First-principles data

monoclinic Zr4Co2In5 (P2/m)
functional: DFT-r2SCAN
bulk modulus K: 100 GPa

monoclinic Ba2AuIn3 (Cm)
functional: DFT-r2SCAN
bulk modulus K: 37 GPa

trigonal In2Te (P-3m1)
functional: r2SCAN+rVV10
bulk modulus K: 31 GPa

α-RbN3 (I4/mcm)
functional: DFT-r2SCAN
bulk modulus K: 21 GPa
expt.: bulk modulus 24 GPa

orthorhombic Gd3AlO6 (Cmc21)
functional: DFT-r2SCAN
bulk modulus K: 147 GPa

tetragonal LiIr2O6 (P42/mnm)
functional: DFT-r2SCAN
bulk modulus K: 186 GPa

NaNbO2 (P63/mmc)
functional: DFT-r2SCAN
bulk modulus K: 163 GPa

tetragonal Ba3V2O7 (I4/mmm)
functional: r2SCAN+U
bulk modulus K: 116 GPa

Na2SnF6 (P42/mnm)
functional: DFT-r2SCAN
bulk modulus K: 41 GPa

orthorhombic NaPbScO4 (Pmc21)
functional: DFT-r2SCAN
bulk modulus K: 108 GPa

ScVO3 (Ibca)
functional: r2SCAN+U
bulk modulus K: 195 GPa

trigonal Sc2IrO6 (P321)
functional: DFT-r2SCAN
bulk modulus K: 172 GPa

tetragonal lithium manganese dioxide
functional: DFT-r2SCAN
bulk modulus K: 113 GPa

tetragonal K2BaF4 (I41/amd)
functional: DFT-r2SCAN
bulk modulus K: 45 GPa

post-perovskite sodium magnesium trifluoride
functional: DFT-r2SCAN
bulk modulus K: 72 GPa
expt.: bulk modulus 54 GPa (powder, high-pressure XRD equation of state extrapolated to zero pressure)

orthorhombic Cd2ZnSe3 (Imm2)
functional: r2SCAN+rVV10
bulk modulus K: 58 GPa

orthorhombic Ho3AlC3 (Pnma)
functional: DFT-r2SCAN
bulk modulus K: 123 GPa

orthorhombic HfPtGe (Pnma), no spin
functional: DFT-r2SCAN
bulk modulus K: 190 GPa

orthorhombic La2RuN3 (Immm)
functional: DFT-r2SCAN
bulk modulus K: 159 GPa

C14 Laves phase NbCo2
functional: DFT-r2SCAN
bulk modulus K: 188 GPa

orthorhombic InAsS (Pnma)
functional: r2SCAN+rVV10
bulk modulus K: 23 GPa

cubic Mg3MnNi2 (Fd-3m)
functional: DFT-r2SCAN
bulk modulus K: 76 GPa

1212-type TlSr2CaCu2O7
functional: DFT-r2SCAN
bulk modulus K: 128 GPa

gillardite (Cu3Ni(OH)6Cl2)
functional: r2SCAN+U+rVV10
bulk modulus K: 79 GPa